L12 TiPd₃, (111) plane strained biaxially by -3% by GW (G₀W₀@PBE) => calculated E_gap 0.00 eV
monoclinic tetrathiafulvalene (C₆H₄S₄) by r2SCANh => calculated E_gap 2.07 eV
chalcopyrite MgSiAs₂, (100) plane strained biaxially by -4.5% by LDA => calculated E_gap 0.93 eV [measured: unstrained MgSiAs2 (I-42d): band gap = 1.83 eV]
monoclinic La₂Cr₂C₃ in C2/m, no. 12, constrained to the La₂Mo₂C₃ lattice by GGA-PBEsol => calculated E_gap 0.00 eV
Ta3NbC4 in Fmm2, on the lattice of NbW3C4 by HSE => calculated E_gap 0.00 eV
orthorhombic ScLu₂TaO₇ in Cmcm, no. 63 by GGA-PBEsol => calculated E_gap 2.82 eV
orthorhombic Pb₂CdS₂Se in Imm2, no. 44 by GGA-PBEsol => calculated E_gap 0.30 eV
K2Sb2SSe3 in P1, at 8 GPa by HSE => calculated E_gap 1.06 eV